Simulation summary

compound; space group; case; experimental value; method; remark; result
TiSe2; -; two-dimensional crystal, at the lattice parameters of GeSe2; -; r2SCAN+rVV10; -; DOS near E_F (about ±0.2 eV) 0.162 states/eV per atom
trigonal Ga7AlN8; #156; -; -; HSE06@PBE; -; theoretical minimum direct band gap 3.382 eV
orthorhombic GeO2; #56; +4.5% (001) biaxial strain; unstrained GeO2 (α, tetragonal, P42/mnm): density 6.239 g/cm³ (293 K); r²SCAN; -; "lattice parameter a 5.195 Å; lattice constant b 9.167 Å; c lattice constant 8.355 Å; D_calc 3.493 g/cm3; average nearest-neighbor distance 1.746 Å; shortest Ge–X distance (X in the first shell) 1.733 Å"
SiC; P63/mmc; -; -; LDA; doubtful: it includes the strain energy of another functional's geometry; total-energy difference E − E_P63mc 774.4 meV per atom
trigonal CdGeNP; #156; -; -; LDA; -; theoretical electronic band gap 0.25 eV
rhombohedral Cd4SeTe3; #160; +3% biaxial strain parallel to (10-10), zero out-of-plane strain; -; SCAN; -; theoretical minimum direct band gap 0.478 eV
MnSn2; I4/mcm; -2.25% biaxial strain in the (100) plane; unstrained MnSn2 (I4/mcm): ordered moment 2.33 μB (for Mn); GGA-PBEsol; -; "DOS near E_F (about ±0.2 eV) 0.553 states/eV per atom; spin polarisation in the vicinity of the Fermi level -33.36 %; largest local magnetic moment (spin contribution) 2.075 Bohr magnetons; direction-averaged in-plane stress σ_ip (positive for tension) -5.745 GPa"
tetragonal NbAs2; #139; -; -; LDA; -; "DOS near E_F (about ±0.2 eV) 0.456 states/eV per atom; mean carrier speed at the Fermi energy 8.177 10⁵ m/s"
orthorhombic CoNi2Si6; #71; -1.5% biaxial strain parallel to (001), zero out-of-plane strain; -; GGA-PBE; -; DOS near E_F (about ±0.2 eV) 0.134 states/eV per atom
rhombohedral Cs2ClBr; #166; -; -; GGA-PBEsol; -; "Hill shear modulus 6.17 GPa; aggregate Young's modulus Y (VRH) 16.07 GPa; elastic tensor component C11 21.46 GPa; elastic tensor component C12 7.94 GPa; elastic tensor component C13 11.35 GPa"
orthorhombic Hf2Ti5N7; #71; -; -; GGA-PBEsol; -; DOS near E_F (about ±0.4 eV) 0.387 states/eV per atom
WTaSe4; P-3m1; on the lattice of WTaS4; -; r²SCAN; -; theoretical electronic band gap 0.00 eV